When the (010) face of Nb3Ru [Immm] (9.0 Å film) is calculated with optB88-vdW (remark: doubtful: it includes the strain energy of another functional's geometry), the surface energy per unit area is 2.4 J/m^2.

We ran LDA on the (311) face of CaF2-type nickel disilicide (19.5 Å film) and found that its density of states within about 0.2 eV of the Fermi energy is 0.268 states/eV per atom.

When Ni substituting for Pt (site 2 of 4) in CaY3Pt8 [P3m1] (1 in 24) is calculated with r2SCAN, the density of states within about 0.4 eV of the Fermi energy is 0.602 states/eV per atom.

When the neutral Mg vacancy in Mg2RuPt9 [P4/mmm] (24-atom cell, from the pure elements) is calculated with rev-vdW-DF2 (remark: doubtful: it includes the strain energy of another functional's geometry), the energy of formation is 3.1 eV.

We ran PBEsol on a neutral Bi-on-Hf antisite defect (site 1 of 2) in Hf4SnC2Bi [P-6m2] (32-atom cell) and found that its density of states within about 0.4 eV of the Fermi energy is 0.396 states/eV per atom.

We ran r2SCAN on PdAg2 [Pnma] and found that its density of states within about 0.4 eV of the Fermi energy is 0.315 states/eV per atom.

When a neutral Co-on-V antisite (next to 1 Co and 13 V) in V8Co [I4/mmm] (27-atom cell) is calculated with PBEsol, the density of states within about 0.4 eV of the Fermi energy is 1.083 states/eV per atom.

We ran EAM (force field) on Pt5Ag [Cmmm] (remark: without LO-TO splitting) and found that its highest phonon wavenumber at q = 0 (without LO–TO splitting) is 183 cm⁻¹.

Measurements on MgV2O4 (tetragonally distorted spinel, I-4m2) find an ordered moment of 0.47 μB (for V, neutron diffraction). We ran PBEsol on MgV2O4 [R3m] and found that its density of states within about 0.4 eV of the Fermi energy is 0.541 states/eV per atom, its spin polarisation near the Fermi level is 81.04 % and its maximum spin magnetic moment on a single atom is 1.577 μB.

We ran HSE06 on Zn replacing In in Ba2Mg4InGa3 [P-4m2] (1 in 4) and found that its density of states within about 0.4 eV of the Fermi energy is 0.531 states/eV per atom.

We ran v2-sregTM on a neutral Mo-on-Zr antisite defect in Ti2ZrMoC4 [R3m] (32-atom cell) and found that its density of states within about 0.4 eV of the Fermi energy is 0.315 states/eV per atom.

When the neutral Br vacancy (site 1 of 2) in Cs2NbSBr5 [I4mm] (36-atom cell, from the pure elements) is calculated with r2SCAN, the energy of formation is 1.6 eV.

When Li2TlICl2 [I-42m] is calculated with mBEEF, the hole effective mass mh* harmonically averaged over directions is 1.278 m₀ and the E_mix (ref. Li2TlI3 and Li2TlCl3, both P-4m2) is -3.764 meV/atom.

When Au7Sb3 [C2/m] is calculated with r2SCAN, the enthalpy of formation is 0.1 eV per atom.

When the neutral C interstitial in V4MoAl [P4/mmm] (24-atom cell) is calculated with r2SCAN-L (remark: doubtful: the average over energy may be far from the value at the Fermi level itself, and can even change the other way), the density of states within about 0.4 eV of the Fermi energy is 0.912 states/eV per atom.

We ran PBEsol on the (001) face of VMo2 [C2/m] (8.7 Å film) and found that its theoretical Eg is 0.0 eV.

We ran HSE06 on Fe substituting for Li in ferroelectric LiTaO3 [R3c] (1 in 8) (remark: doubtful: it includes the strain energy of another functional's geometry) and found that its ΔE_sub is 3.6 eV.

When Al replacing Sn (site 1 of 2) in Sn2Ge9Si [P3m1] (1 in 8) is calculated with PBEsol (remark: doubtful), the ΔE_sub is -0.1 eV.

Experiment gives bulk GeI2 (P-3m1) a band gap of 2.59 eV (optical measurement). We ran HISS on a sheet of GeI2 [R-3m] (2 layers) and found that its theoretical minimum direct band gap is 3.189 eV and its hole effective mass mh* harmonically averaged over directions is 0.983 m₀.

When Pd9Cu2Zn [P4/mmm] is calculated with r2SCAN, the density of states within about 0.4 eV of the Fermi energy is 0.858 states/eV per atom.

We ran LDA on Y replacing Zr in 1T-zirconium ditelluride [P-3m1] (1 in 9) (remark: doubtful: it includes the strain energy of another functional's geometry) and found that its ΔE_sub is -0.6 eV.

When SnGeO3 [R-3] is calculated with vdW-DF, the enthalpy of formation is -1.5 eV per atom.

We ran MACE-MPA-0 (machine-learned potential) on a neutral O vacancy in Sr2TiAlO6 [Fm-3m] (40-atom cell, from the pure elements) and found that its energy of formation is 0.0 eV.

When the (100) surface of AgCu2Al [Pmmn] (12.9 Å film) is calculated with HISS, the density of states within about 0.2 eV of the Fermi energy is 0.299 states/eV per atom.

We ran PBEsol on the (100) face of ferric arsenate [Pmn2_1] (8.7 Å film) (remark: not the ground state) and found that its electron affinity χ is 6.7 eV.

When the neutral Sb vacancy (next to 6 In and 2 Sb) in In6AsSb5 [Amm2] (24-atom cell) is calculated with PBEsol, the average outward displacement of the defect's nearest neighbors is -0.102 Å and the maximum displacement of a host atom from its unrelaxed position is 0.749 Å.

We ran HSE06 on the (100) face of Mg3Hf2TaN6 [C2/m] (13.3 Å film) and found that its density of states within about 0.2 eV of the Fermi energy is 0.110 states/eV per atom.

We ran PBEsol on the neutral Zr vacancy in ZrPd6Au2 [C2/m] (36-atom cell) and found that its density of states within about 0.4 eV of the Fermi energy is 0.767 states/eV per atom.

We ran LDA on the (010) face of AgGaSTe [Cc] (8.4 Å film) and found that its ionization potential (IP) is 5.5 eV.

When Co replacing Cr in Mo3Cr [Pm-3n] (1 in 8) is calculated with r2SCAN, the density of states within about 0.4 eV of the Fermi energy is 0.738 states/eV per atom.

We ran r2SCAN on Br substituting for O in corundum-type V2O3 [R-3c] (1 in 24) and found that its density of states within about 0.4 eV of the Fermi energy is 0.441 states/eV per atom, its spin polarisation near the Fermi level is 99.01 %, its total spin magnetic moment of the cell is 33 μB and its maximum spin magnetic moment on a single atom is 1.756 μB.

When the (110) face of TiNb2Ru3 [P4/mmm] (6.4 Å film) is calculated with PBEsol, the work function φ is 4.6 eV.